crystal & space group & case & theory & remark & result & experiment \\
\hline
InGaSSe & P6$_{3}$mc, hexagonal & strained +0.75% in shear between [1$\bar{1}$00] and [0001] & HSE06+D3 & without LO-TO splitting & highest Γ-point phonon frequency 317 cm^-1 & - \\
SrMgRh$_{2}$Ge$_{2}$ & P$\bar{3}$m1, trigonal & - & PET-OMat-S (machine-learned potential) & - & elastic constant C$_{44}$ 37.87 GPa; ν$_{VRH}$ 0.257; polycrystalline P-wave velocity 4.519 km s⁻¹; aggregate shear-wave velocity V$_{S}$ 2.583 km s⁻¹; elastic-constant Debye temperature T$_{D}$ 315.9 K & - \\
CdCoS2 & P-4m2 & - & r2SCAN+rVV10 & not the ground state & lowest zone-center optical phonon frequency (negative if imaginary) 95.70 cm^-1 & - \\
cubic AlN & F$\bar{4}$3m, cubic & - & DFT-r2SCAN & - & bulk modulus 213 GPa & AlN (P63mc): bulk modulus 200 GPa (polycrystal, ultrasonic) \\
Cs2Na2ZrS3Se & P1 & on the lattice of Cs2Ag2ZrS3Se & DD-r2SCANH & - & computed min. direct gap 4.803 eV & - \\
BaSnO$_{3}$ & C2/m, monoclinic & - & r2SCAN+rVV10 & - & average Ba-site bond length (3 nearest neighbors) 2.536 Å & - \\
InSnSb & P63mc & - & PET-MAD-S 1.6 (machine-learned potential) & - & E$_{f}$ 0.0 eV per atom & - \\
SnGe$_{3}$C$_{6}$ & I$\bar{4}$m2, tetragonal & - & DFT-HSE06 & doubtful & computed bandgap 0.4 eV & - \\
TaAs & I41md & +4.5% shear strain between [001] and [110] & MACE-MPA-0 (machine-learned potential) & without LO-TO splitting & highest Γ-point phonon frequency 261 cm^-1 & TaAs (I41md): highest zone-centre phonon 261 cm⁻¹ (at room temperature, by polarised Raman scattering, on a single crystal) \\
InGa$_{3}$P$_{2}$Sb$_{2}$ & P3m1, trigonal & - & DFT-PBEsol & - & mean density of states in a window of roughly ±0.2 eV centred on E$_{F}$ 0.046 states/eV per atom & - \\
GaAlB$_{2}$N$_{4}$ & Pm, monoclinic & +1.5% (010) biaxial strain & DFT-PBEsol & - & energy difference ΔE with respect to the unstrained lattice 7.523 meV atom⁻¹; average in-plane normal stress (+ tensile, − compressive) 9.714 GPa & - \\
AgBSe$_{2}$ & I$\bar{4}$2d, tetragonal & - & DFT-r2SCAN & - & lowest zone-center optical phonon frequency (negative if imaginary) 27.15 cm^-1; average high-frequency dielectric constant 8.070; long-wavelength index of refraction (isotropic average) 2.841; birefringence (n$_{e}$ − n$_{o}$) -0.133 & - \\
Ti$_{6}$HfNb$_{2}$In$_{3}$ & Cmmm, orthorhombic & - & r2SCAN+rVV10+SOC & - & mean density of states in a window of roughly ±0.4 eV centred on E$_{F}$ 1.075 states/eV per atom & - \\
matlockite-type SrFI & - & - & DFT (LDA) & - & atomic volume 24 Å^3/atom & - \\
Mg$_{2}$In$_{2}$O$_{5}$ & R3m, rhombohedral & ε_[0001] = +3%, uniaxial & DFT-PBEsol & - & total (electronic + ionic) dielectric constant 16 & - \\
Lu$_{3}$YO$_{6}$ & P3m1, trigonal & - & TASK & - & computed bandgap 5.8 eV & - \\
B$_{4}$N$_{2}$PAs & P3m1, trigonal & under 6 GPa pressure & PET-OMat-S (machine-learned potential) & without LO-TO splitting & highest Γ-point phonon frequency 954 cm^-1 & - \\
SrFeMnSi2 & I-4m2 & - & PBEsol+DMFT & - & maximum PM-phase persistent d-shell moment 1.916 μB; largest instantaneous d-electron local moment 2.574 μB & - \\
MgHfZn$_{6}$ & P4/mmm, tetragonal & - & rSCAN & - & mean density of states in a window of roughly ±0.2 eV centred on E$_{F}$ 0.474 states/eV per atom & - \\
W$_{2}$TiSiC$_{4}$ & P3m1, trigonal & -1% (0001) biaxial strain & PET-MAD-S 1.6 (machine-learned potential) & without LO-TO splitting & highest Γ-point phonon frequency 770 cm^-1 & - \\
TiAg$_{3}$S$_{4}$ & P$\bar{4}$3m, cubic & - & DFT-HSE06 & doubtful: it includes the strain energy of another functional's geometry & E$_{f}$ -0.5 eV per atom & - \\
LuNi$_{2}$B$_{2}$C & I4/mmm, tetragonal & ε_[001] = +1%, uniaxial & DFT-r2SCAN & - & lattice constant a 3.428 Å; cell parameter along the c axis 10.68 Å; density 8.631 g/cm^3; average nearest-neighbor distance ⟨d$_{NN}$⟩ 1.843 Å; shortest Lu–X distance (X in the first shell) 2.424 Å; longest Lu bond length in the first coordination shell 2.424 Å & unstrained LuNi2B2C (I4/mmm): a = 3.464, c = 10.631 Å (diffraction) \\
W$_{2}$TiMoSe$_{8}$ & Pmm2, orthorhombic & strained +0.75% in shear between [010] and [100] & rVV10 & without LO-TO splitting & highest Γ-point phonon frequency 309 cm^-1 & - \\
Ti$_{4}$AuSiC$_{2}$ & P$\bar{6}$m2, hexagonal & - & DFT-PBEsol & - & E$_{f}$ -0.8 eV per atom & - \\